DFT results

[PBE] KO3Br [R3m, No. 160], uniaxially strained by +1.6% along [1-100] (remark: without LO-TO splitting): highest optical phonon frequency at Γ = 758 1/cm
[rigid-ion Morse (force field)] titanium orthosilicate [Cmmm, No. 65], (001) in-plane biaxial strain of +2% (remark: without LO-TO splitting): highest optical phonon frequency at Γ = 923 1/cm
[PBEsol] TiW [Cmmm, No. 65] (remark: without LO-TO splitting): highest optical phonon frequency at Γ = 239 1/cm
[PBE] MgPb2S2Se [Imm2, No. 44] (remark: doubtful; without LO-TO splitting): highest optical phonon frequency at Γ = 322 1/cm
[PET-OMat-S (machine-learned potential)] B1 calcia (remark: without LO-TO splitting): highest optical phonon frequency at Γ = 255 1/cm; vs experiment: highest zone-centre phonon = 295 cm⁻¹ (infrared dielectric response)
[PET-OMat-S (machine-learned potential)] Pt3Co2Al5 [C2/m, No. 12] (remark: without LO-TO splitting): highest optical phonon frequency at Γ = 340 1/cm
[MACE-MPA-0 (machine-learned potential)] La3Y3TaNbSe14 [P1, No. 1] (remark: without LO-TO splitting): highest optical phonon frequency at Γ = 247 1/cm
[r²SCAN] Nb2CAl MAX phase (remark: without LO-TO splitting): highest optical phonon frequency at Γ = 634 1/cm
[SCAN] rock-salt cadmium(II) telluride [Fm-3m, No. 225] (remark: without LO-TO splitting): highest optical phonon frequency at Γ = 73 1/cm; vs experiment: CdTe (F-43m): highest zone-centre phonon = 141 cm⁻¹ (Raman scattering)
[PET-OMat-S (machine-learned potential)] tetragonal SrC2 [I4/mmm], +3% uniaxial strain along [001], other dimensions held (remark: without LO-TO splitting): highest optical phonon frequency at Γ = 1830 1/cm; vs experiment: unstrained SrC2 (I4/mmm): highest zone-centre phonon = 1852 cm⁻¹ (Raman)
[PET-MAD-S 1.6 (machine-learned potential)] SnSiGe2O8 [P2/m, No. 10], applied [001]–[010] shear of +3.38% (remark: without LO-TO splitting): highest optical phonon frequency at Γ = 873 1/cm
[Tersoff (force field)] Ge2Si [Imm2, No. 44], at p = 4 GPa (remark: without LO-TO splitting): highest optical phonon frequency at Γ = 469 1/cm
[PET-OMat-S+D3(BJ) (machine-learned potential)] vacancy-ordered double perovskite Rb2HfCl6 [Fm-3m] (remark: without LO-TO splitting): highest optical phonon frequency at Γ = 330 1/cm
[PBE] NbW3 [P2/m, No. 10] (remark: without LO-TO splitting): highest optical phonon frequency at Γ = 241 1/cm
[PBEsol] lithium aluminide [Fd-3m, No. 227], lattice parameters set to LiGa values (remark: without LO-TO splitting): highest optical phonon frequency at Γ = 407 1/cm
[r²SCAN] cubic disodium molybdate, (001) in-plane biaxial strain of +2% (remark: without LO-TO splitting): highest optical phonon frequency at Γ = 902 1/cm; vs experiment: unstrained Na2MoO4 (cubic spinel, Fd-3m): highest zone-centre phonon = 888 cm⁻¹ (powder, 300 K, Raman spectroscopy)